Calculated properties

La2Rh2PdSi3 [Amm2]
functional: PET-MAD-S 1.6 (machine-learned potential)
cell volume per atom: 19.1 Å3/atom

BaSrMg5Ag5 [Pmmm]
functional: PET-OMat-S (machine-learned potential)
cell volume per atom: 24.7 Å3/atom

FrKMnF5 (francium potassium manganese fluoride) [Pmmm]
functional: PBEsol
cell volume per atom: 19.5 Å3/atom

SrPdBr6 (strontium palladium bromide) [R-3]
functional: PBEsol
cell volume per atom: 29.2 Å3/atom

intermetallic CrMn2Pd [Fm-3m]
functional: r2SCAN
remark: doubtful
cell volume per atom: 15.6 Å3/atom

SrTlO6I [P312], -3% uniaxial strain along [1-100]
functional: HSE06
cell volume per atom: 15.2 Å3/atom

intermetallic Nb3TaMo4 [P4/mmm]
functional: MACE-MPA-0 (machine-learned potential)
cell volume per atom: 16.9 Å3/atom

Cd2Sn2ZnSe5 (cadmium tin zinc selenide) [R3m]
functional: PBEsol
cell volume per atom: 23.0 Å3/atom

HgNiC6N6 [Fm-3m]
functional: PBEsol
cell volume per atom: 22.2 Å3/atom

La3Ni2Sn7 [Cmmm], -1.6% uniaxial strain along [010]
functional: PBEsol
cell volume per atom: 23.8 Å3/atom

ZnSn2Se3 (zinc tin selenide) [Immm]
functional: PET-OMat-S (machine-learned potential)
cell volume per atom: 25.1 Å3/atom

intermetallic Na3Zn [Fm-3m]
functional: PET-OMAD-S (machine-learned potential)
cell volume per atom: 26.9 Å3/atom

intermetallic RuCo6 [C2/m], (100)-plane biaxial strain: -0.5%
functional: PBEsol
cell volume per atom: 10.8 Å3/atom

beta-ZrSi, [001] axis strained uniaxially by -1%
functional: r2SCAN
cell volume per atom: 17.5 Å3/atom
experiment: unstrained ZrSi (Cmcm): volume = 17.49 Å³/atom (diffraction)

intermetallic Gd3Cd7 [Cmmm]
functional: HSEsol
cell volume per atom: 23.3 Å3/atom

intermetallic La2PdAuAg4 [P1], P1-ordered, unlike-pair fraction 67%
functional: r2SCAN
cell volume per atom: 21.5 Å3/atom